Computed values

formula, symmetry, case, experiment, functional, remark, work function φ [eV]
HfTa₂C₃, -, "(001)-oriented slab, parent-cubic {110} orientation, with a thickness of about 10 Å", -, DFT (PBEsol), -, 4.20
NiS₂(001) surface, "Pnma, #62", 11.1 Å thin film, -, WC, -, 5.02
Ge2Si, I4/mmm, "sheet, 2 layers", -, rev-vdW-DF2, -, 4.73
MnP-type PdSi, Pnma, "(100) surface, 5.5 Å film", -, DFT (PBEsol), -, 5.03
MnCoB₄(110) surface, "Pmm2, #25", 7.1 Å thin film, -, DFT (PBEsol), doubtful, 5.26
SrAlSnH(112̄0) surface, "P3m1, #156", 6.7 Å thin film, -, DFT (PBEsol), doubtful, 3.98
rock-salt InSe(110) surface, "Fm3̄m, #225", 10.5 Å thin film, "InSe (R3m): work function = 4.5 eV ((001) face, XPS secondary-electron cutoff)", DFT (PBE), -, 4.34
TiTaGe₂Si₂(100) surface, "C2, #5", 4.3 Å thin film, -, DFT (PBEsol), -, 4.40
WPtPd(100) surface, "Imm2, #44", 5.5 Å thin film, -, DFT (PBE), -, 4.89
rutile NiF₂(001) surface, "P4₂/mnm, #136", 6.1 Å thin film, -, WC, doubtful, 4.92
HfSTe, "P3m1, #156", "freestanding sheet, number of layers: 2", -, DFT-LDA, doubtful, 4.90
PtNiGeSi(010) surface, "P2₁/m, #11", 3.6 Å thin film, -, r2SCAN meta-GGA, -, 4.68